Simulation summary

- beta-V2O5, under uniaxial strain of +2.4% in the [100] direction: HSE06+D3(BJ) volume per atom 11.3 Å3/atom; vs observed: unstrained V2O5 (Pmmn): volume 12.80 Å³/atom (292 K, diffraction)
- ordered In0.4Ga0.6Sb0.6As0.4 (R3m): rev-vdW-DF2 volume per atom 30.1 Å3/atom
- ZrCuSn (P6_3mc): DFT-HSE06 volume per atom 18.7 Å3/atom
- In2Te5 (I4/m): DFT-PBEsol volume per atom 33.2 Å3/atom; vs observed: In2Te5 (C2/c): volume 35.19 Å³/atom (diffraction)